wurtzite MgTe, (10-10) slab, 15.8 Å thin film; HSE06@PBE; calculated min. direct gap: 3.267 eV [experiment: bulk MgTe (β, wurtzite, P63mc): band gap 3.49 eV (direct)]
O5Ta2 (Pmmn), (0 1 0) slab, 19.7 Å thin film; PBE0@PBE; calculated min. direct gap: 4.499 eV [experiment: bulk O5Ta2 (Amm2): band gap 4.0 eV (powder, diffuse reflectance)]
OTe2Y2 (P-6m2), (11-20) slab, 8.0 Å thin film; HSE06@PBE; calculated min. direct gap: 1.926 eV
S4SnZr (Imma), (1 1 0) slab, 10.2 Å thin film; HSE06@PBE; calculated min. direct gap: 2.047 eV
cubic AsB (F-43m), (1 1 0) slab, 16.9 Å thin film; PBE0@PBE; calculated min. direct gap: 2.936 eV [experiment: bulk AsB (F-43m): smallest direct gap 4.12 eV (298 K, ellipsometry)]
LiNbO3-type MgO3Si; HSE06@PBE; calculated min. direct gap: 7.620 eV [experiment: MgO3Si (enstatite, Pbca): band gap 8.8 eV (300 K, normal-incidence specular reflectance)]
ordered In0.75Al0.25P (Cm), (0 1 0) slab, 8.3 Å thin film; HSE06@PBE; calculated min. direct gap: 2.125 eV [experiment: In0.75Al0.25P (alloy, P63mc): band gap 2.05 eV (nanostructure, 300 K, cathodoluminescence)]
ordered PbS0.8Se0.2 (I4/mmm), (1 1 0) slab, 5.9 Å thin film; LDA; calculated min. direct gap: 1.209 eV
ordered In0.5Al0.5P (Cm), (0 1 0) slab, 10.0 Å thin film; PBE+D3(BJ); calculated min. direct gap: 1.881 eV [experiment: In0.5Al0.5P (alloy, F-43m): smallest direct gap 2.69 eV (film, 5 K)]
hexagonal Cl3CsMg (P6_3/mmc); PBEsol; calculated min. direct gap: 4.864 eV [experiment: band gap 8.5 eV]
γ-GaSe; HSE06@PBE; calculated min. direct gap: 1.704 eV [experiment: band gap 2.0 eV]
ordered Sn0.5Ge0.5O2 (P-42_1m), (1 0 0) slab, 6.9 Å thin film; PBE; calculated min. direct gap: 1.838 eV
tetragonal O3W (P4/ncc), (1 0 0) slab, 10.5 Å thin film; r²SCAN+rVV10; calculated min. direct gap: 1.849 eV [experiment: bulk O3W (P21/c): smallest direct gap 3.5 eV (direct optical gap, photoelectrochemical)]
HgPbS2 (R3m), (11-20) slab, 4.1 Å thin film; LAK; calculated min. direct gap: 2.439 eV
AlGaPSb (P3m1), (11-20) slab, 6.1 Å thin film; r2SCAN; calculated min. direct gap: 0.983 eV
Al2As3In (I-4m2), (1 0 0) slab, 8.2 Å thin film; SCAN; calculated min. direct gap: 1.730 eV
ordered Ge0.8Si0.2 (C2/m), (1 0 0) slab, 11.4 Å layer with hydrogen surface passivation; PBE (remark: doubtful: the cell's symmetry or starting geometry may have kept it from a lower structure); calculated min. direct gap: 1.130 eV [experiment: Ge0.8Si0.2 (hexagonal (lonsdaleite, 2H) random alloy, P63/mmc): band gap 0.57 eV (nanostructure, 4 K, photoluminescence)]
MoS2Se2W (Cm), nanosheet, 2-layer slab; PBE0@PBE; calculated min. direct gap: 2.550 eV [experiment: MoS2Se2W (alloy, P63/mmc): optical gap 1.74 eV (nanostructure, UV-Vis absorbance)]
half-Heusler PtSbY; r2SCAN; calculated min. direct gap: 0.456 eV [experiment: band gap 0.16 eV (high-temperature resistivity)]
Ge5Si (P3m1), (11-20) surface, 8.1 Å film, hydrogen-capped; RPBE; calculated min. direct gap: 1.323 eV
roquesite (CuInS2); HSE03; calculated min. direct gap: 1.028 eV [experiment: band gap 1.5 eV (chalcopyrite)]
CsF6Sb (R-3); LDA; calculated min. direct gap: 5.282 eV
β-InSe, nanosheet, layer number N = 1; r²SCANh+D4; calculated min. direct gap: 2.681 eV [experiment: bulk InSe (P63/mmc): band gap 1.27 eV (300 K, optical absorption)]
Ag3AuS2 (R32), (0001) slab, 8.2 Å thin film; HSE06@PBE; calculated min. direct gap: 1.992 eV
O2-CoLiO2 (P6_3mc); HSE03; calculated min. direct gap: 3.952 eV
zinc-blende Si0.5Ge0.5, (1 1 0) slab, 9.8 Å layer with hydrogen surface passivation; PBE0@PBE; calculated min. direct gap: 2.315 eV
gamma-AlLiO2, (0 0 1) slab, 9.4 Å thin film; PBE; calculated min. direct gap: 3.801 eV
Sn2S3Se (Pm), sheet, 2 layers; LDA; calculated min. direct gap: 0.846 eV
CdPbTe2 (R-3m), (11-20) slab, 4.4 Å thin film; PBE; calculated min. direct gap: 1.411 eV
ordered Hf0.5Ti0.5O2 (I-4m2), (1 0 0) slab, 5.8 Å thin film; LDA; calculated min. direct gap: 2.797 eV
Cd2S2SeZn (Imm2), (1 0 0) slab, 8.1 Å thin film; HSE06@PBE; calculated min. direct gap: 2.728 eV
S2Sn (I-42d), (1 1 0) slab, 10.2 Å thin film; HSE06@PBE; calculated min. direct gap: 2.600 eV [experiment: bulk S2Sn (CdI2 type (C6), P-3m1): smallest direct gap 2.88 eV (direct transition, optical absorption)]